Calculated properties

SrCu2Si2 (space group I4/mmm) / r²SCAN / average volume per atom: 17.2 A^3/atom; vs expt.: volume 17.64 Å³/atom (diffraction)
WTe$_{2}$ (space group Pnma) / PBE / crystallographic density D$_{x}$: 8.27 g cm⁻³ / formation energy with respect to competing phases: -71 meV per atom / cohesive energy: 4.51 eV atom⁻¹ / density of states at the Fermi energy: 0.166 per eV per atom; vs expt.: WTe2 (Pmn21): density 9.43 g/cm³
Rb$_{2}$LiLuF$_{6}$ (space group P6$_{3}$mc) / HSE06 / average volume per atom: 16.6 A^3/atom
CsCl-type CsI (space group Pm$\bar{3}$m) / HSE06 / average volume per atom: 50.2 A^3/atom; vs expt.: volume 47.62 Å³/atom (diffraction)
HfOSe (space group P213) / PBE / average volume per atom: 16.6 A^3/atom
wurtzite-derived orthorhombic ZnSnN$_{2}$ (space group Pna2$_{1}$) / r²SCAN / average volume per atom: 13.5 A^3/atom
KV$_{3}$O$_{6}$ (space group C2/c) / r²SCAN+U / ΔH$_{f}$: -2.42 eV atom⁻¹
Bi$_{2}$GeO$_{5}$ (space group Cmc2$_{1}$) / r²SCAN / crystallographic density D$_{x}$: 8.08 g cm⁻³ / formation energy with respect to competing phases: 8 meV per atom / cohesive energy: 4.36 eV atom⁻¹
ZnNiF$_{6}$ (space group R$\bar{3}$) / r²SCAN / compression modulus: 48 GPa
α-KNO$_{3}$ (space group Pnma) / HSE06 / computed E$_{g}$: 4.96 eV
Be$_{3}$NbN$_{3}$ (space group P6$_{3}$/mmc) / HSE06 / computed E$_{g}$: 2.08 eV
FeSbO$_{4}$ (space group I4$_{1}$md) / r²SCAN+rVV10 / ΔH$_{f}$: -1.67 eV atom⁻¹